First-principles data

DFT-PBEsol run on AlGaN2 in P3m1 finished: mean atomic volume = 11 Å³/atom
DFT-PBEsol run on ordered Cd0.2Hg0.2Zn0.6Te in #8 finished: average electron effective mass = 0.05 m_0
MS2 run on Sn4AsF4Cl in #8 (remark: doubtful: it includes the strain energy of another functional's geometry) finished: formation energy per atom = -1.3 eV per atom
PBE+D4 run on NaCl-type silver monochloride (remark: without LO-TO splitting) finished: ω_max(Γ) = 114 cm-1 [observed: highest zone-centre phonon 105 cm⁻¹ (290 K, far-infrared reflection)]
DFT-PBE run on NbMoRuCo in #47, -1.2% equibiaxial strain in (001) finished: mean atomic volume = 14 Å³/atom
DFT-HSE06 run on cubic nickel diarsenide finished: theoretical E_g = 0.0 eV [observed: NiAs2 (β, rammelsbergite, marcasite type, Pnnm): band gap 0.05 eV (ceramic, thermal gap, approximate, from data at 400-500 K, resistivity vs temperature)]
DFT-PBEsol run on ordered Hf0.5Ti0.5O2 in #14, -1% [100] uniaxial strain finished: mean atomic volume = 11 Å³/atom
optB88-vdW run on Hf2CN in #6 finished: average DOS within approximately ±0.4 eV of the Fermi level = 0.223 states/eV per atom
MACE-MPA-0 (machine-learned potential) run on NbWSe4, sheet finished: average in-plane Young's modulus Y_2D = 100.9 N/m
GLLB-SC run on layered lithium cobalt dioxide in #166 finished: directional harmonic mean hole mass ⟨1/m_h*⟩⁻¹ = 3.528 m_0
DFT-PBE run on Co2SiO4 (dicobalt silicate) in #227, under biaxial strain of +1% in the (001) plane, other dimensions fixed finished: magnetic moment = 0.9 Bohr magnetons per atom
DFT (LDA) run on CoCuIn2 in #123 (remark: not the ground state) finished: average DOS within approximately ±0.2 eV of the Fermi level = 0.483 states/eV per atom, mean Fermi velocity ⟨v_F⟩ = 5.015 10⁵ m/s, electron spin polarization in an energy window around E_F = -19.89 %, maximum local spin moment = 0.554 Bohr magnetons
DFT-PBEsol run on AlGaMgO4 in #160, under biaxial strain of +2.4% in the (11-20) plane, other dimensions fixed finished: mean nearest-neighbour (NN) spacing = 1.956 Å, minimum first-shell distance around O = 1.838 Å, distance from oxygen to the furthest atom in its first coordination sphere = 2.116 Å
DFT-PBEsol run on Cu2CdSnTe2S2 in Fmm2 finished: mean atomic volume = 25 Å³/atom
DFT-PBEsol run on ZnSnN2 (zinc tin nitride) in #160 finished: mean atomic volume = 14 Å³/atom
DFT (LDA) run on Cs3AgO in #194 finished: average electron effective mass = 0.57 m_0